ordered Hf0.6Zr0.4N [#71], ε_biax = +1% in the (100) plane by GGA-PBE → volume 12.0 Å^3/atom
ordered GaHf0.5Zr0.5P2F [#44] by GGA-PBEsol → volume 18.8 Å^3/atom
rutile GeO2 [#136] by GGA-PBEsol → volume 9.5 Å^3/atom; vs measured: volume = 9.26 Å³/atom (diffraction)
InBSb2 [R3m] by GGA-PBEsol → volume 25.6 Å^3/atom
L10 NiFe, ε_biax = +3% in the (110) plane by MEAM (force field) → volume 11.8 Å^3/atom; vs measured: unstrained NiFe (P4/mmm): volume = 11.49 Å³/atom (diffraction)
ordered Hf0.5Ti0.5GeO4 [#71] by GGA-PBE → volume 10.8 Å^3/atom
ordered Cd0.25Mg0.25Zn0.5Se [#111] by PET-OMat-S (machine-learned potential) → volume 25.9 Å^3/atom
PbTi2SiO8 [P3m1] by PET-OMAD-S (machine-learned potential) → volume 24.3 Å^3/atom
ScHfSi [P63/mmc] by WC → volume 18.1 Å^3/atom
TaSi4C5 [P3m1], +1.5% biaxial strain in the (0001) plane by r²SCAN → volume 11.4 Å^3/atom
cubic perovskite YAlO3 [Pm-3m], at 5 GPa by GGA-PBE → volume 10.0 Å^3/atom; vs measured: YAlO3 (P63/mmc) at ambient pressure: volume = 12.34 Å³/atom (diffraction)
hexagonal GaS, ε_[1-100] = +0.75%, uniaxial by PBE+D3(BJ) → volume 21.6 Å^3/atom; vs measured: unstrained GaS (P63/mmc): volume = 21.57 Å³/atom (diffraction)
TiNbC [P3m1] by SevenNet-0 (machine-learned potential) → volume 13.7 Å^3/atom
SnPtSe4 [P-3m1] by r2SCAN+rVV10 → volume 23.8 Å^3/atom
ordered WS0.5Se1.5 [#156], ε_[1-100] = +0.75%, uniaxial by r2SCAN+D3(BJ) → volume 19.9 Å^3/atom
Ba2TiPbO6 [#38], ε_biax = -1.5% in the (001) plane by LDA+U → volume 13.7 Å^3/atom
Ru2CoRh [#25] by PET-OMat-S (machine-learned potential) (remark: not the ground state) → volume 13.1 Å^3/atom
Si-II, ε_[110] = +1.5%, uniaxial by GFN1-xTB (tight binding) → volume 17.0 Å^3/atom; vs measured: unstrained Si (Fd-3m): volume = 20.02 Å³/atom (diffraction)
Pb2HfSnO6 [#107] by rev-vdW-DF2 → volume 14.3 Å^3/atom
ordered Cd0.5Hg0.5S0.25Te0.75 [#6], ε_biax = -2.4% in the (100) plane by GGA-PBEsol → volume 31.5 Å^3/atom
ordered Al0.25Ga0.75P [#215], ε_biax = +2.4% in the (001) plane by GFN1-xTB (tight binding) → volume 22.7 Å^3/atom
scheelite-type NaO4I [I41/a], -3% biaxial strain in the (001) plane by GGA-PBE → volume 14.6 Å^3/atom; vs measured: unstrained NaO4I (I41/a): volume = 14.18 Å³/atom (diffraction)
MgAu4Sn [#216] by SevenNet-0 (machine-learned potential) → volume 20.6 Å^3/atom
FeNiB2 [#26], ε_[100] = -0.75%, uniaxial by GGA-PBE → volume 7.9 Å^3/atom
HfSi4C5 [P3m1] by GGA-PBEsol → volume 11.3 Å^3/atom
ScTiBiAlO6 [#146] by GGA-PBEsol → volume 11.3 Å^3/atom
MgAl2HfO6 [I-42m] by MACE-MPA-0 (machine-learned potential) → volume 9.7 Å^3/atom
Cd2SSe [Cm] by GGA-PBE → volume 27.9 Å^3/atom
ordered Mg0.25Zn0.75O [#156] by PET-OMat-S (machine-learned potential) → volume 12.4 Å^3/atom
MgSiN2 [#166] by GGA-PBEsol → volume 8.4 Å^3/atom
ReCl6 [#148], ε_[0001] = -3%, uniaxial by rev-vdW-DF2 → volume 23.2 Å^3/atom
V2CO [#166] by GGA-PBE → volume 9.4 Å^3/atom